Relaxed structures from a DFT study of interstitial W in MoO3 (Pnma)

They can include metastable forms and reference structures, such as a clean host or a free molecule. Learned potentials proposed many of the starting structures, and made any amorphous part.

A periodic cell (Mo32O96W, charge +4), relaxed in r2SCAN+rVV10 with forces of up to 0.62 eV/Å left:
129
Lattice="0 7.3568 -7.8071 0 -7.3568 -7.8071 -13.7642 0 0" pbc="T T T"
O -3.947 1.433 -13.973
O -1.156 -0.916 -13.696
O -8.099 0.892 -13.71
O -5.706 -0.838 -13.636
O -12.56 0.903 -13.605
O -10.07 -1.09 -13.495
Mo -8.419 -0.938 -13.412
Mo -4.553 0.267 -12.831
Mo -1.235 -0.929 -12
O -3.138 -0.571 -12.009
Mo -1.426 2.754 -12.018
O -5.66 -2.82 -11.775
O -3.07 2.615 -11.75
O -1.029 -2.731 -11.72
O -12.948 -0.936 -11.715
O -8.071 -0.928 -11.696
O -0.857 0.914 -11.716
O -5.553 1.033 -11.655
O -8.111 2.748 -11.69
O -12.824 2.759 -11.741
O -10.639 0.887 -11.623
O -10.646 -2.798 -11.54
Mo -12.296 -2.808 -11.434
Mo -12.286 0.949 -11.429
Mo -5.354 -2.66 -10.024
O -3.699 -2.494 -9.986
O -1.352 -0.914 -9.861
O -1.187 2.753 -9.851
O -1.164 -4.603 -9.84
O -7.758 -2.807 -9.816
O -5.964 -0.918 -9.773
O -7.77 0.91 -9.766
O -7.806 4.598 -9.77
O -3.731 4.624 -9.781
O -10.069 -4.622 -9.676
O -12.586 -2.777 -9.72
O -9.978 -0.943 -9.674
O -12.511 0.913 -9.709
O -3.776 0.883 -9.684
O -10.021 2.736 -9.661
O -12.547 4.595 -9.693
O -5.512 -4.623 -9.6
Mo -5.431 0.946 -9.555
O -5.932 2.759 -9.64
Mo -5.38 4.578 -9.641
Mo -8.416 -4.609 -9.541
Mo -8.325 -0.951 -9.512
Mo -8.367 2.758 -9.508
Mo -1.411 6.415 -8.159
O -3.153 -4.618 -8.136
Mo -1.327 -4.601 -8.146
Mo -1.465 -0.901 -8.11
Mo -1.446 2.759 -8.138
O -5.598 -6.361 -8.02
O -3.103 2.78 -7.97
O -5.609 -2.977 -7.949
O -12.877 -0.929 -7.85
O -0.928 -6.419 -7.834
O -12.947 -4.601 -7.82
O -8.164 -4.587 -7.813
O -0.952 -2.795 -7.835
O -8.096 -0.96 -7.777
O -3.102 -0.962 -7.825
O -5.663 0.866 -7.763
O -0.942 0.911 -7.824
O -12.857 2.75 -7.81
O -8.127 2.763 -7.776
O -5.601 4.648 -7.803
O -0.918 4.603 -7.818
O -12.896 6.44 -7.828
O -8.089 6.443 -7.76
O -3.042 6.485 -7.769
O -10.663 -6.428 -7.663
O -10.67 -2.763 -7.725
O -10.652 0.908 -7.664
O -10.668 4.597 -7.694
W -4.995 -4.723 -7.563
Mo -12.314 -6.452 -7.522
Mo -12.314 -2.741 -7.525
Mo -12.305 0.911 -7.517
Mo -12.317 4.58 -7.52
O -6.153 -4.613 -6.061
O -4.06 -3.277 -6.062
O -1.329 -4.619 -5.956
O -1.144 -0.959 -5.971
O -1.27 2.755 -5.955
Mo -5.376 4.519 -5.969
O -7.697 -2.735 -5.858
O -7.818 0.923 -5.896
Mo -5.335 0.935 -5.919
O -3.683 0.962 -5.917
O -5.91 2.736 -5.936
O -7.702 4.614 -5.896
O -3.715 4.553 -5.876
O -10.039 -4.454 -5.752
O -12.524 -2.758 -5.8
O -10.037 -0.937 -5.755
O -5.862 -0.937 -5.799
O -12.557 0.903 -5.795
O -12.552 4.609 -5.784
O -9.989 2.824 -5.732
Mo -8.392 -4.653 -5.609
Mo -5.639 -2.725 -5.569
Mo -8.385 -0.881 -5.61
Mo -8.334 2.783 -5.616
Mo -1.475 -0.978 -4.272
O -3.137 -1.099 -4.225
Mo -1.441 2.689 -4.243
O -5.685 0.982 -3.994
O -3.085 2.729 -3.96
O -0.92 -2.784 -3.923
O -12.862 -0.93 -3.911
O -8.128 -0.907 -3.885
O -0.973 0.877 -3.934
O -12.903 2.75 -3.934
O -8.066 2.763 -3.884
O -5.645 -2.842 -3.84
O -10.662 0.913 -3.791
O -10.63 -2.722 -3.742
Mo -12.281 -2.748 -3.606
Mo -12.313 0.891 -3.625
Mo -5.336 0.779 -2.254
O -3.682 0.63 -2.219
O -1.343 -0.941 -2.073
O -5.977 -0.947 -2.01
O -7.76 0.951 -2.004
O -12.552 0.924 -1.896
O -9.986 -0.88 -1.826
Mo -8.332 -0.905 -1.684

A periodic cell (Mo32O96W, charge +4, atomic moments summing to 1.9 μB), relaxed in r2SCAN+rVV10 with forces of up to 0.22 eV/Å left:
129
Lattice="0 7.3568 -7.8071 0 -7.3568 -7.8071 -13.7642 0 0" pbc="T T T"
Mo -5.351 0.871 -13.956
O -1.27 -0.924 -13.751
O -3.698 0.921 -13.796
O -5.89 -0.929 -13.645
O -12.605 0.886 -13.626
O -7.685 0.947 -13.62
O -9.942 -0.861 -13.538
Mo -8.292 -0.936 -13.361
Mo -1.484 -0.929 -12.019
Mo -1.479 2.76 -12.019
O -3.13 2.758 -11.855
O -5.584 -2.764 -11.75
O -3.137 -0.918 -11.847
O -5.603 0.942 -11.781
O -0.948 -2.756 -11.69
O -12.891 -0.909 -11.677
O -0.933 0.922 -11.724
O -12.906 2.76 -11.726
O -10.699 -2.755 -11.551
O -8.069 -0.91 -11.62
O -10.732 0.955 -11.608
O -8.072 2.762 -11.592
Mo -12.356 -2.752 -11.394
Mo -12.379 0.928 -11.351
Mo -5.364 0.944 -10.053
Mo -5.364 4.574 -10.053
Mo -7.997 -4.598 -10.011
Mo -5.323 -2.7 -10.034
O -3.671 -2.737 -9.883
O -3.712 0.962 -9.903
O -3.712 4.556 -9.903
O -5.969 -4.598 -9.757
O -1.282 -4.595 -9.766
O -7.72 -2.767 -9.761
O -1.297 -0.9 -9.81
O -5.955 2.759 -9.751
O -1.267 2.761 -9.841
O -9.827 -4.596 -9.691
O -12.584 -2.755 -9.652
O -5.885 -0.903 -9.745
O -7.776 0.925 -9.72
O -9.987 2.76 -9.671
O -7.775 4.592 -9.715
O -9.95 -0.937 -9.593
O -12.543 0.952 -9.632
O -12.543 4.568 -9.632
Mo -8.294 -0.897 -9.461
Mo -8.339 2.759 -9.541
Mo -1.595 -4.597 -8.07
Mo -1.564 -0.836 -8.099
Mo -1.528 2.759 -8.12
Mo -1.564 6.353 -8.099
O -3.248 -4.597 -7.968
O -3.182 2.76 -7.97
O -5.588 -6.431 -7.874
O -5.588 -2.767 -7.875
O -3.218 -0.867 -7.948
O -5.613 0.936 -7.867
O -5.612 4.581 -7.868
O -3.218 6.382 -7.947
O -0.965 -6.458 -7.791
O -12.847 -4.596 -7.792
W -10.036 -4.596 -7.788
O -8.211 -4.6 -7.784
O -0.963 -2.737 -7.789
O -12.896 -0.865 -7.827
O -0.984 0.94 -7.788
O -12.889 2.76 -7.772
O -0.983 4.578 -7.783
O -12.896 6.384 -7.825
O -10.756 -6.259 -7.725
O -10.756 -2.933 -7.723
O -8.048 -0.96 -7.724
O -8.128 2.756 -7.744
O -8.048 6.482 -7.724
O -10.666 0.953 -7.617
O -10.666 4.565 -7.615
Mo -12.711 -6.49 -7.512
Mo -12.71 -2.704 -7.512
Mo -12.323 0.954 -7.465
Mo -12.323 4.565 -7.465
Mo -5.351 -2.711 -6.15
Mo -5.37 0.943 -6.145
Mo -5.37 4.575 -6.146
O -1.267 -4.599 -5.963
O -3.698 -2.761 -5.99
O -3.717 0.967 -5.986
O -3.717 4.55 -5.985
O -5.978 -4.598 -5.866
O -1.27 -0.911 -5.944
Mo -8.346 2.758 -5.903
O -1.283 2.756 -5.932
O -9.806 -4.598 -5.843
O -7.684 -2.785 -5.817
O -12.605 -2.721 -5.819
O -5.89 -0.911 -5.839
O -7.785 0.906 -5.831
O -5.963 2.759 -5.84
O -7.786 4.612 -5.837
O -9.942 -0.976 -5.729
O -12.578 0.916 -5.746
O -9.984 2.758 -5.706
O -12.578 4.602 -5.745
Mo -8.291 -0.904 -5.553
Mo -8.017 -4.597 -5.486
Mo -1.484 -0.908 -4.212
Mo -1.478 2.759 -4.21
O -5.603 -2.782 -3.974
O -3.138 -0.919 -4.04
O -3.128 2.758 -4.004
O -0.934 -2.759 -3.921
O -12.892 -0.928 -3.87
O -5.583 0.925 -3.943
O -0.948 0.918 -3.878
O -12.885 2.759 -3.87
O -8.026 2.76 -3.916
O -10.732 -2.791 -3.802
O -8.069 -0.933 -3.812
O -10.7 0.917 -3.741
Mo -12.357 0.914 -3.586
Mo -12.379 -2.765 -3.544
Mo -5.322 0.861 -2.227
O -3.67 0.896 -2.075
O -1.298 -0.944 -2.003
O -7.722 0.928 -1.958
O -5.886 -0.935 -1.938
O -9.95 -0.904 -1.785
O -12.586 0.917 -1.844
Mo -8.295 -0.943 -1.653

A periodic cell (Mo32O96W, charge +2), relaxed in r2SCAN+rVV10 with forces of up to 0.28 eV/Å left:
129
Lattice="0 7.3568 -7.8071 0 -7.3568 -7.8071 -13.7642 0 0" pbc="T T T"
O -3.961 1.344 -13.942
O -1.178 -0.918 -13.743
O -7.643 0.909 -13.678
O -5.901 -1.015 -13.623
O -10.005 -0.876 -13.56
O -12.548 0.927 -13.603
Mo -5.577 0.787 -13.455
Mo -8.354 -0.96 -13.42
Mo -1.46 -0.904 -12.031
Mo -1.46 2.76 -12.014
O -3.13 -0.822 -11.95
O -5.608 -2.884 -11.768
O -3.108 2.726 -11.773
O -0.945 -2.753 -11.71
O -8.09 -0.956 -11.697
O -12.863 -0.919 -11.713
O -5.574 0.893 -11.686
O -0.91 0.925 -11.727
O -8.108 2.725 -11.694
O -12.865 2.758 -11.733
O -10.672 -2.761 -11.584
O -10.67 0.909 -11.585
Mo -12.329 -2.752 -11.416
Mo -12.326 0.92 -11.413
Mo -5.352 -2.711 -10.035
O -3.7 -2.597 -9.907
O -3.731 4.586 -9.865
O -1.197 -4.64 -9.814
O -7.709 -2.831 -9.773
O -5.95 -0.968 -9.756
O -1.277 -0.907 -9.842
O -7.801 0.876 -9.777
O -3.722 0.916 -9.787
O -1.196 2.762 -9.849
Mo -5.379 4.531 -9.771
O -7.857 4.572 -9.764
O -12.557 -2.768 -9.687
O -9.957 -0.998 -9.666
O -12.549 0.925 -9.688
Mo -5.372 0.913 -9.696
O -10.022 2.713 -9.667
O -5.955 2.724 -9.75
O -12.531 4.592 -9.69
O -10.017 -4.589 -9.609
O -5.604 -4.654 -9.538
Mo -8.367 -4.628 -9.507
Mo -8.306 -0.964 -9.488
Mo -8.371 2.722 -9.495
O -3.172 -4.613 -8.07
Mo -1.311 -4.582 -8.116
Mo -1.466 -0.886 -8.11
Mo -1.441 2.77 -8.132
Mo -1.447 6.429 -8.109
O -5.72 -6.469 -8.011
O -3.101 2.777 -7.977
O -3.118 -0.902 -7.893
O -5.643 0.889 -7.863
O -5.606 4.597 -7.882
O -3.101 6.433 -7.881
O -0.918 -6.437 -7.8
O -12.966 -4.59 -7.815
O -8.057 -4.647 -7.77
O -5.555 -3.005 -7.757
O -0.948 -2.755 -7.813
O -8.106 -0.962 -7.756
O -12.854 -0.921 -7.826
O -0.917 0.93 -7.813
O -8.153 2.728 -7.767
O -12.844 2.759 -7.812
O -0.902 4.6 -7.813
O -12.841 6.438 -7.824
O -8.084 6.466 -7.774
O -10.679 -6.398 -7.696
O -10.67 -2.79 -7.67
O -10.651 0.911 -7.693
O -10.648 4.591 -7.674
W -4.959 -4.835 -7.569
Mo -12.333 -6.455 -7.517
Mo -12.326 -2.736 -7.518
Mo -12.307 0.925 -7.517
Mo -12.306 4.59 -7.512
Mo -5.356 4.522 -6.056
O -1.336 -4.595 -5.954
Mo -5.372 0.96 -6.005
O -3.721 0.984 -5.963
O -5.999 2.761 -5.955
O -1.26 2.762 -5.957
O -3.705 4.498 -5.959
O -5.989 -4.524 -5.871
O -7.858 -2.745 -5.861
O -5.956 -0.88 -5.879
O -1.199 -0.92 -5.948
O -7.853 0.918 -5.891
O -7.844 4.589 -5.913
O -10.004 -4.65 -5.768
O -12.562 -2.761 -5.798
O -3.73 -2.68 -5.776
O -12.53 0.92 -5.793
O -12.542 4.603 -5.789
Mo -5.398 -2.617 -5.666
O -10.068 -0.897 -5.744
O -10.033 2.754 -5.713
Mo -8.355 -4.564 -5.611
Mo -8.416 -0.894 -5.599
Mo -8.379 2.747 -5.591
Mo -1.428 -0.917 -4.223
Mo -1.423 2.759 -4.237
O -3.087 -0.893 -4.066
O -5.679 0.986 -4.039
O -3.072 2.73 -3.963
O -5.695 -2.77 -3.895
O -0.924 -2.762 -3.917
O -12.848 -0.923 -3.905
O -8.154 -0.919 -3.873
O -0.89 0.922 -3.924
O -12.878 2.766 -3.918
O -8.096 2.765 -3.86
O -10.662 -2.776 -3.794
O -10.669 0.935 -3.761
Mo -12.318 -2.768 -3.608
Mo -12.328 0.919 -3.607
Mo -5.394 0.743 -2.291
O -3.741 0.677 -2.156
O -6.006 -0.985 -2.06
O -1.249 -0.918 -2.028
O -7.779 0.93 -2.028
O -12.564 0.939 -1.882
O -10.005 -0.904 -1.823
Mo -8.351 -0.939 -1.696

A periodic cell (Mo32O96W, charge +2, atomic moments summing to 1.9 μB), relaxed in r2SCAN+rVV10 with forces of up to 0.33 eV/Å left:
129
Lattice="0 7.3568 -7.8071 0 -7.3568 -7.8071 -13.7642 0 0" pbc="T T T"
O -4.057 1.445 -13.941
O -1.164 -0.938 -13.741
O -7.656 0.893 -13.656
O -5.869 -0.994 -13.644
O -10.028 -0.904 -13.553
O -12.529 0.912 -13.606
Mo -8.378 -0.982 -13.424
Mo -5.63 0.787 -13.402
Mo -1.46 -0.904 -12.032
O -3.131 -0.796 -11.976
Mo -1.458 2.756 -12.029
O -5.635 -2.843 -11.804
O -3.101 2.719 -11.765
O -0.946 -2.754 -11.715
O -8.101 -0.966 -11.699
O -12.856 -0.921 -11.713
O -5.596 0.882 -11.663
O -0.897 0.929 -11.748
O -8.113 2.734 -11.7
O -12.86 2.756 -11.746
O -10.672 -2.767 -11.588
O -10.663 0.91 -11.591
Mo -12.33 -2.755 -11.417
Mo -12.32 0.919 -11.415
Mo -5.359 -2.675 -10.069
O -3.708 -2.558 -9.962
O -1.283 -0.896 -9.858
O -1.195 2.758 -9.859
O -1.195 -4.607 -9.816
O -7.724 -2.824 -9.778
O -5.968 -0.946 -9.76
O -7.809 0.882 -9.777
O -3.733 0.913 -9.773
Mo -5.39 4.537 -9.75
O -7.852 4.577 -9.754
O -3.742 4.588 -9.844
O -12.548 -2.768 -9.688
O -9.974 -0.98 -9.669
O -12.537 0.931 -9.692
O -10.023 2.724 -9.669
O -5.964 2.724 -9.732
O -12.527 4.58 -9.692
O -10.038 -4.588 -9.63
O -5.586 -4.622 -9.582
Mo -5.381 0.92 -9.649
Mo -8.388 -4.62 -9.514
Mo -8.324 -0.957 -9.491
Mo -8.374 2.728 -9.491
O -3.184 -4.587 -8.122
Mo -1.198 -4.593 -8.119
Mo -1.461 -0.9 -8.118
Mo -1.435 2.759 -8.139
Mo -1.448 6.421 -8.11
O -5.709 -6.381 -7.971
O -3.096 2.76 -7.977
O -3.113 -0.933 -7.887
O -5.623 4.583 -7.868
O -3.102 6.452 -7.871
O -0.872 -6.489 -7.793
O -12.931 -4.596 -7.808
O -8.098 -4.641 -7.775
O -5.537 -2.963 -7.815
O -0.881 -2.704 -7.801
O -8.119 -0.96 -7.759
O -12.821 -0.903 -7.832
O -5.645 0.884 -7.827
O -0.905 0.926 -7.815
O -8.157 2.724 -7.761
O -12.847 2.755 -7.82
O -0.9 4.589 -7.811
O -12.811 6.416 -7.831
O -8.097 6.47 -7.759
O -10.662 -6.417 -7.703
O -10.661 -2.78 -7.686
O -10.642 0.933 -7.687
O -10.639 4.566 -7.672
W -4.898 -4.733 -7.638
Mo -12.319 -6.48 -7.519
Mo -12.319 -2.717 -7.517
Mo -12.299 0.933 -7.512
Mo -12.298 4.576 -7.511
O -1.363 -4.6 -5.979
Mo -5.365 0.937 -5.968
O -1.26 2.755 -5.956
Mo -5.344 4.507 -6.04
O -3.695 4.482 -5.96
O -6.044 -4.56 -5.937
O -7.842 -2.746 -5.868
O -5.96 -0.898 -5.853
O -1.196 -0.901 -5.936
O -7.851 0.911 -5.884
O -3.715 0.954 -5.935
O -5.98 2.739 -5.933
O -7.84 4.581 -5.914
O -10.015 -4.638 -5.772
O -12.54 -2.752 -5.798
O -3.771 -2.766 -5.787
O -12.525 0.926 -5.788
O -12.537 4.59 -5.789
Mo -5.435 -2.655 -5.651
O -10.067 -0.903 -5.741
O -10.033 2.746 -5.705
Mo -8.366 -4.562 -5.617
Mo -8.415 -0.895 -5.593
Mo -8.379 2.739 -5.591
Mo -1.434 -0.92 -4.216
Mo -1.426 2.757 -4.238
O -3.096 -0.931 -4.074
O -5.688 0.961 -4.007
O -3.078 2.732 -3.966
O -5.712 -2.791 -3.879
O -0.913 -2.772 -3.937
O -12.847 -0.925 -3.901
O -8.154 -0.925 -3.867
O -0.9 0.923 -3.909
O -12.883 2.762 -3.911
O -8.094 2.761 -3.858
O -10.659 -2.774 -3.791
O -10.669 0.931 -3.764
Mo -12.317 -2.77 -3.609
Mo -12.329 0.916 -3.606
Mo -5.394 0.755 -2.26
O -3.741 0.673 -2.154
O -6.009 -0.973 -2.015
O -1.254 -0.94 -2.034
O -7.783 0.936 -2.014
O -12.554 0.933 -1.88
O -10.004 -0.908 -1.823
Mo -8.352 -0.931 -1.689

A periodic cell (Mo32O96W), relaxed in r2SCAN+rVV10 with forces of up to 0.23 eV/Å left:
129
Lattice="0 7.3568 -7.8071 0 -7.3568 -7.8071 -13.7642 0 0" pbc="T T T"
O -5.893 -0.973 -13.728
O -1.257 -0.931 -13.727
O -9.992 -0.892 -13.555
Mo -5.277 0.835 -13.609
O -12.625 0.944 -13.593
O -7.701 0.944 -13.613
O -3.622 0.86 -13.637
Mo -8.331 -0.919 -13.464
Mo -1.475 -0.923 -12.001
Mo -1.49 2.759 -11.983
O -5.628 -2.795 -11.822
O -3.13 -0.924 -11.83
O -3.141 2.757 -11.763
O -0.962 -2.766 -11.687
O -12.882 -0.923 -11.72
O -8.083 -0.929 -11.673
O -5.576 0.846 -11.705
O -0.956 0.918 -11.699
O -12.912 2.759 -11.709
O -10.706 -2.813 -11.559
O -10.705 0.954 -11.605
O -8.217 2.761 -11.631
Mo -12.361 -2.764 -11.411
Mo -12.357 0.922 -11.42
Mo -5.343 -2.634 -10.102
O -3.679 -2.651 -9.976
Mo -8.242 -4.599 -9.918
Mo -5.355 0.959 -9.889
Mo -5.355 4.558 -9.889
O -1.437 -4.596 -9.754
O -5.904 -0.901 -9.799
O -1.268 -0.923 -9.816
O -3.696 0.962 -9.835
O -5.967 2.759 -9.834
O -1.23 2.761 -9.828
O -3.695 4.555 -9.837
O -5.765 -4.599 -9.7
O -12.624 -2.762 -9.688
O -7.643 -2.785 -9.749
O -9.977 -0.969 -9.682
O -12.577 0.908 -9.692
O -7.811 0.912 -9.72
O -12.578 4.611 -9.692
O -7.811 4.607 -9.716
Mo -8.319 -0.92 -9.557
O -10.067 2.76 -9.627
Mo -8.41 2.759 -9.622
O -9.857 -4.599 -9.543
Mo -1.508 -0.911 -8.093
Mo -1.465 2.76 -8.104
Mo -1.508 6.429 -8.093
Mo -1.665 -4.597 -8.047
O -5.428 -6.463 -7.916
O -3.397 -4.597 -7.861
O -5.429 -2.734 -7.916
O -3.162 -0.865 -7.923
O -5.626 0.956 -7.927
O -3.12 2.76 -7.936
O -5.625 4.562 -7.926
O -3.163 6.38 -7.923
O -1.089 -6.409 -7.783
O -13.015 -4.598 -7.832
O -1.089 -2.787 -7.779
O -8.101 -0.965 -7.764
O -12.937 -0.941 -7.803
O -0.944 0.923 -7.8
O -12.867 2.759 -7.806
O -8.153 2.757 -7.771
O -0.944 4.596 -7.796
O -12.937 6.458 -7.803
O -8.1 6.485 -7.764
O -10.759 -6.403 -7.689
O -7.544 -4.599 -7.731
O -10.759 -2.793 -7.691
O -10.712 0.865 -7.692
O -10.712 4.655 -7.691
W -5.697 -4.599 -7.639
Mo -12.408 -6.416 -7.516
Mo -12.408 -2.78 -7.517
Mo -12.363 0.904 -7.512
Mo -12.363 4.613 -7.511
Mo -5.414 0.942 -6.123
Mo -5.414 4.575 -6.123
O -3.756 0.964 -5.985
O -3.755 4.553 -5.985
O -9.936 -4.598 -5.904
O -1.347 -4.6 -5.918
O -5.894 -0.867 -5.921
O -1.256 -0.903 -5.92
O -7.796 0.908 -5.855
Mo -8.387 2.759 -5.909
O -5.995 2.758 -5.929
O -1.257 2.756 -5.924
O -7.796 4.611 -5.859
O -12.624 -2.783 -5.785
O -7.702 -2.782 -5.809
Mo -5.277 -2.675 -5.802
O -3.622 -2.7 -5.83
O -12.578 0.919 -5.782
O -10.042 2.759 -5.815
O -12.578 4.601 -5.781
O -9.993 -0.945 -5.748
Mo -8.331 -0.919 -5.657
Mo -8.303 -4.597 -5.601
O -5.919 -4.598 -5.631
Mo -1.474 -0.913 -4.194
Mo -1.489 2.759 -4.208
O -3.13 -0.913 -4.025
O -5.628 0.953 -4.015
O -3.147 2.758 -4.038
O -0.956 -2.756 -3.896
O -5.576 -2.686 -3.898
O -12.882 -0.916 -3.913
O -8.083 -0.913 -3.865
O -0.961 0.929 -3.877
O -12.928 2.758 -3.896
O -8.151 2.759 -3.895
O -10.705 -2.791 -3.797
O -10.706 0.975 -3.752
Mo -12.357 -2.761 -3.613
Mo -12.361 0.925 -3.604
Mo -5.341 0.794 -2.295
O -3.677 0.81 -2.171
O -5.904 -0.939 -1.991
O -1.269 -0.92 -2.009
O -9.978 -0.871 -1.874
O -12.623 0.924 -1.881
O -7.644 0.944 -1.945
Mo -8.32 -0.918 -1.75

A periodic cell (Mo32O96W, charge +6), relaxed in r2SCAN+rVV10 with forces of up to 0.23 eV/Å left:
129
Lattice="0 7.3568 -7.8071 0 -7.3568 -7.8071 -13.7642 0 0" pbc="T T T"
Mo -5.407 0.88 -13.957
O -1.246 -0.888 -13.759
O -3.756 0.935 -13.81
O -7.788 0.938 -13.66
O -5.953 -0.928 -13.641
O -12.59 0.868 -13.625
O -9.979 -0.879 -13.519
Mo -8.33 -0.921 -13.329
Mo -1.466 -0.924 -12.019
Mo -1.454 2.759 -12.02
O -3.106 2.757 -11.887
O -3.116 -0.912 -11.848
O -5.65 0.948 -11.788
O -5.636 -2.773 -11.74
O -0.928 -2.754 -11.706
O -12.879 -0.912 -11.676
O -0.912 0.921 -11.7
O -12.883 2.759 -11.701
O -10.696 -2.745 -11.557
O -8.104 -0.925 -11.611
O -10.73 0.948 -11.611
O -8.158 2.762 -11.641
Mo -12.351 -2.753 -11.382
Mo -12.374 0.924 -11.331
Mo -5.388 0.942 -10.062
Mo -5.388 4.576 -10.062
Mo -5.357 -2.7 -10.025
Mo -8.051 -4.597 -9.946
O -3.707 -2.738 -9.892
O -3.737 0.95 -9.922
O -3.737 4.567 -9.923
O -1.226 -4.596 -9.76
O -1.268 -0.94 -9.786
O -7.814 0.951 -9.774
O -5.985 2.759 -9.754
O -1.27 2.761 -9.828
O -7.814 4.566 -9.769
O -9.944 -4.598 -9.677
O -6.044 -4.598 -9.737
O -7.825 -2.765 -9.717
O -5.943 -0.903 -9.747
O -9.99 2.759 -9.684
O -12.56 -2.758 -9.64
O -9.98 -0.891 -9.575
O -12.516 0.932 -9.606
O -12.516 4.585 -9.605
Mo -8.343 2.759 -9.536
Mo -8.327 -0.882 -9.426
Mo -1.549 -4.597 -8.063
Mo -1.564 -0.861 -8.08
Mo -1.547 2.759 -8.111
Mo -1.566 6.377 -8.078
O -3.2 -4.597 -7.974
O -3.216 -0.899 -7.961
O -3.199 2.76 -7.978
O -3.217 6.411 -7.961
O -5.65 -6.434 -7.878
O -5.648 -2.763 -7.88
O -5.642 0.934 -7.864
O -5.642 4.583 -7.865
O -0.819 -6.416 -7.79
O -12.392 -4.598 -7.77
W -10.239 -4.599 -7.827
O -8.385 -4.601 -7.804
O -0.818 -2.781 -7.786
O -12.784 -0.865 -7.808
O -0.986 0.917 -7.796
O -12.9 2.758 -7.795
O -0.984 4.6 -7.792
O -12.782 6.381 -7.807
O -10.691 -6.416 -7.715
O -10.691 -2.78 -7.716
O -8.083 -0.883 -7.707
O -8.145 2.756 -7.738
O -8.084 6.406 -7.708
O -10.627 1.033 -7.589
O -10.626 4.482 -7.591
Mo -12.574 -6.59 -7.51
Mo -12.572 -2.607 -7.509
Mo -12.285 1.006 -7.465
Mo -12.284 4.508 -7.464
Mo -5.407 -2.72 -6.151
Mo -5.387 0.936 -6.142
Mo -5.388 4.582 -6.143
O -1.193 -4.6 -5.964
O -3.756 -2.776 -6.002
O -1.247 -0.947 -5.952
O -3.737 0.943 -5.988
O -3.738 4.574 -5.987
O -9.925 -4.598 -5.884
O -6.077 -4.598 -5.885
O -7.787 -2.777 -5.857
Mo -8.339 2.758 -5.876
O -1.279 2.756 -5.943
O -12.589 -2.705 -5.817
O -5.952 -0.912 -5.835
O -12.567 0.928 -5.761
O -7.827 0.945 -5.804
O -5.983 2.759 -5.836
O -12.566 4.589 -5.76
O -7.828 4.572 -5.81
O -9.978 -0.961 -5.71
O -9.977 2.759 -5.671
Mo -8.132 -4.598 -5.531
Mo -8.329 -0.919 -5.522
Mo -1.466 -0.912 -4.212
Mo -1.467 2.759 -4.217
O -5.651 -2.788 -3.981
O -3.117 -0.924 -4.04
O -3.114 2.757 -4.001
O -0.913 -2.759 -3.896
O -12.881 -0.926 -3.868
O -5.634 0.934 -3.933
O -0.928 0.917 -3.895
O -12.866 2.759 -3.876
O -8.085 2.761 -3.856
O -10.731 -2.784 -3.802
O -8.103 -0.918 -3.804
O -10.697 0.906 -3.749
Mo -12.352 0.914 -3.574
Mo -12.375 -2.762 -3.523
Mo -5.357 0.861 -2.218
O -3.708 0.899 -2.083
O -1.269 -0.904 -1.978
O -5.944 -0.936 -1.94
O -7.825 0.926 -1.915
O -9.981 -0.946 -1.77
O -12.559 0.92 -1.831
Mo -8.327 -0.956 -1.62
